DFT (PBEsol) gives Ga4N3P [P-43m, cubic] an incompressibility of 147 GPa. DFT (LDA) gives LiAuTe [Fddd] (+3% uniaxial strain along [010]) a calculated direct band gap of 1.581 eV. DFT (r2SCAN) predicts that a sheet of V2S3Se (on the lattice of Mo2S3Se) (remark: doubtful) has a valence band maximum below the vacuum level of 5.94 eV. TPSS gives MoSSe [P63mc, hexagonal] (remark: doubtful: it includes the strain energy of another functional's geometry) an E_form of -0.75 eV/atom. PW91 predicts that rock-salt tin monosulfide has an incompressibility of 56 GPa. In experiments on SnS (Pnma), the bulk modulus is 36.6 GPa (synchrotron powder XRD under pressure). DFT (r2SCAN) gives In3AlO6 [R3] (remark: doubtful: it includes the strain energy of another functional's geometry) an E_form of -2.18 eV/atom. MACE-MPA-0 (machine-learned potential) predicts that NbZrHf2N4 [Pmm2, orthorhombic] (remark: without LO-TO splitting) has a highest phonon wavenumber at q = 0 (without LO–TO splitting) of 489 cm⁻¹. PET-MAD-S 1.6 (machine-learned potential) gives Al3PdLa [I4mm, tetragonal] an incompressibility of 77 GPa. PET-OMat-S (machine-learned potential) predicts that cubic cadmium telluride (constrained to the HgTe lattice) has an aggregate compressional wave velocity VP of 2.992 km s⁻¹, a polycrystalline transverse sound velocity of 1.542 km s⁻¹ and a Debye temperature from elastic constants of 154.2 K. As measured, unstrained CdTe (cubic, F-43m) has a Debye temperature of 160 K. As measured, unstrained CdTe (zincblende, F-43m) has a longitudinal speed of sound of 3.4 km/s (300 K) and a transverse speed of sound of 1.7 km/s (300 K). PET-OMAD-S (machine-learned potential) gives Al3Ta2C4 [P63/mmc, hexagonal] an E_form of -0.32 eV/atom. DFT (LDA) gives NbTiZrN3 [I4mm, tetragonal] (ε_biax = +1% in the (001) plane, all other strains zero) a D(E) averaged from about 0.2 eV below to about 0.2 eV above EF of 0.446 states/eV per atom. AM05 gives ordered W0.5Mo0.5N [P-3m1, trigonal] (remark: doubtful: it includes the strain energy of another functional's geometry) an E_form of -0.42 eV/atom. revTPSS predicts that PbSi7C4Ge4 [P3m1] (remark: doubtful: it includes the strain energy of another functional's geometry) has an E_form of 0.41 eV/atom. DFT (PBE) gives delta-Ni2Al3 [P-3m1] an E_form of -0.62 eV/atom. In the lab, it shows a formation enthalpy of -67.5 kcal/mol (298 K). DFT (PBE) predicts that Ba4Hf3ZrO10S2 [P4mm] (+2% biaxial strain in the (001) plane) has a me* of 0.52 m0. optB88-vdW predicts that TiSiC2 [P3m1, trigonal] (remark: doubtful) has a mh* (harmonic average over directions) of 0.711 m0. AM05 gives ordered Ta0.25Nb0.75As0.5P0.5 [Pmm2, orthorhombic] a volume per atom of 16.4 Å³ per atom. DFT (PBE) predicts that hR3-calcium disilicide has a lowest zone-centre optic mode frequency (negative when imaginary) of 165.3 cm⁻¹. DFT (PBEsol) predicts that SnNbBa2O6 [P4/mmm, tetragonal] (-0.75% isotropic strain within the (001) plane) (remark: doubtful) has a shortest bond length from O to its first coordination sphere of 1.982 angstrom and a longest O bond length in the first coordination shell of 2.187 angstrom. GW (G₀W₀@PBE) predicts that SnTiS4 [P3m1] has a calculated direct band gap of 1.624 eV. DFT (PBEsol) predicts that ordered LiIn0.5Al0.5 [Fm-3m, cubic] has a lowest zone-centre optic mode frequency (negative when imaginary) of 143.2 cm⁻¹. DFT (PBE) gives LuFe6Ga6 [Immm] a net spin moment of 0.83 μB/atom. PET-OMat-S (machine-learned potential) gives zinc germanium nitride (ZnGeN2) [R3m, rhombohedral] a single-crystal elastic constant C44 of 68.91 GPa, a Poisson's ratio from the Hill-averaged bulk and shear moduli of 0.268, an aggregate compressional wave velocity VP of 6.531 km s⁻¹, a polycrystalline transverse sound velocity of 3.679 km s⁻¹ and a Debye temperature from elastic constants of 533.0 K. DFT (LDA) gives gamma-indium monoselenide [R3m, rhombohedral] a calculated direct band gap of 0.177 eV. Measurements on it find a smallest direct gap of 1.35 eV (rhombohedral).